DFT results

At the r²SCAN level, GaSe2Sn3Te2Zr4 (Pm) shows a formation energy per atom of -0.74 eV per atom.
According to r²SCAN+rVV10, CsIr2P2 (I4/mmm) has a formation energy per atom of -0.75 eV per atom.
According to r²SCAN+U, MnTiV4O14 (P-1) has a formation energy per atom of -2.38 eV per atom.
According to HSE, CsGeOF (Pna21) has a formation energy per atom of -1.96 eV per atom.
According to r²SCAN+rVV10, Ga4In2S9 (Cmc2_1) has a formation energy per atom of -0.78 eV per atom.
At the r²SCAN level, O4Rb2Zn3 (C2/c) shows a formation energy per atom of -1.56 eV per atom.
At the r²SCAN-L level, Ag12Ba2Mg2Pd3 (R-3m) shows a formation energy per atom of -0.23 eV per atom.
According to r²SCAN, As3KO5 (C2/m) has a formation energy per atom of -1.40 eV per atom.
At the r²SCAN level, BaCeO4Sr (Pnma) shows a formation energy per atom of -3.25 eV per atom.
At the r²SCAN level, CuMg31V15WO72 (P3) shows a formation energy per atom of -2.75 eV per atom.
According to HSE, orthorhombic-I HfO2 (Pbca) has a formation energy per atom of -3.62 eV per atom. As measured, HfO2 (phase not stated) has a formation enthalpy of -1118 kJ/mol, or -3.862 eV/atom (298 K).
At the r²SCAN+rVV10 level, LiPt2Al (I4/mmm) shows a formation energy per atom of -0.98 eV per atom.
At the r²SCAN level, Ba6Lu2O18Ta3Tl (C2/m) shows a formation energy per atom of -3.22 eV per atom.
According to r²SCAN+rVV10, BiLuS3 (C2/m) has a formation energy per atom of -1.32 eV per atom.
At the r²SCAN level, IrMgSn (F-43m) shows a formation energy per atom of -0.40 eV per atom.
At the r²SCAN level, Sn5As6 (P-3m1) shows a formation energy per atom of -0.02 eV per atom.
According to r²SCAN, Nb2O8Sr3 (R-3m) has a formation energy per atom of -3.14 eV per atom.
According to r²SCAN, BaSi (P212121) has a formation energy per atom of -0.47 eV per atom. In experiments on BaSi (Cmcm), the formation enthalpy is -100.2 kJ/mol (powder, Knudsen effusion vapour pressures).
At the HSE level, L12 Ga3Ho shows a formation energy per atom of -0.56 eV per atom.
According to r²SCAN, Zr12Sn2TcSiO32 (C2) has a formation energy per atom of -3.27 eV per atom.
At the r²SCAN level, Li11O16Ti5 (P-1) shows a formation energy per atom of -2.77 eV per atom.
At the r²SCAN level, Ba2Cr2LiMg4O24P4Tl (R3) shows a formation energy per atom of -2.52 eV per atom.
According to r²SCAN, W2Ir2C (P63/mmc) has a formation energy per atom of -0.15 eV per atom.
According to r²SCAN, EuSe2Th (R-3m) has a formation energy per atom of -1.98 eV per atom.